Simulation summary

MACE-MPA-0 (machine-learned potential) gives Mg2GeO4 in P-3m1 (+1% biaxial strain in the (0001) plane) a strain energy E<sub>s</sub> of 1.448 meV per atom and an average in-plane normal stress (+ tensile, − compressive) of 2.002 GPa.

DFT-HSE06 predicts that MgZnO<sub>2</sub> in P-6m2, hexagonal has a computed energy band gap of 2.95 eV. As measured, MgZnO2 (alloy, P63mc) has a band gap of 4.5 eV (film).

DFT (LDA) predicts that VNiCu in Imm2, orthorhombic has a cell volume per atom of 11.0 Å^3/atom.

DFT-r2SCAN gives Fe<sub>3</sub>P in I-4, tetragonal a magnetization M of 1.74 μ_B/atom. As measured, it has a saturation moment per atom of 1.38 μB.

DFT-r2SCAN gives La5Pb3C in P63/mcm a cell volume per atom of 31.2 Å^3/atom.

AM05 gives BaTiO3 in Amm2 a cell volume per atom of 12.8 Å^3/atom. When it is measured, the volume is 12.87 Å³/atom (diffraction).

DFT-PBE gives half-Heusler TiCoAs (pressurized to 2.5 GPa) a wavenumber of the lowest-lying optical phonon at the Brillouin zone centre (negative if imaginary) of 253.1 cm^-1.

DFT-r2SCAN predicts that Pd6GeBi in R-3m (+3% biaxial strain in the (0001) plane) has an average DOS within approximately ±0.2 eV of the Fermi level of 0.550 states/eV per atom and an average in-plane normal stress (+ tensile, − compressive) of 6.279 GPa.